Calculated properties

With DFT (PBEsol), we obtain for V2ZnMgO6 (space group Amm2) (120° magnetic spiral) a net magnetic moment of 0.00 μB per atom.

Calculations on GaNiPt4 (space group Cmmm) (ferromagnetic (010) sheets with alternating magnetization) with r2SCAN meta-GGA yield a net magnetic moment of 0.00 μB per atom.

Calculations on AgNi4Pd (space group F-43m) (in the unit cell of PdCu4Ag) with r2SCAN meta-GGA (remark: doubtful) yield a net magnetic moment of 0.45 μB per atom.

When Pt3V (I4/mmm) is measured, the saturation moment per atom is 0.025 μB (4.2 K, high-field magnetization to 150 kOe). Calculations on D022 Pt3V (space group I4/mmm) (ferromagnetic (001) sheets with alternating magnetization) with PBEsol+SOC yield a net magnetic moment of 0.00 μB per atom.

With OFR2, we obtain for InCo2Mn (space group Fm-3m) (in the unit cell of MnCo2Al) a net magnetic moment of 1.04 μB per atom.

Calculations on SnCo4Fe3 (space group P4/mmm) with LAK yield a net magnetic moment of 2.00 μB per atom.

Calculations on C12H24MnN6O2S4 (space group P21/c) (under 2 GPa) with HSE06+D3(BJ) yield a net magnetic moment of 0.10 μB per atom.

Calculations on MnPt3Ni12 (space group P4/mmm) with BEEF-vdW yield a net magnetic moment of 0.76 μB per atom.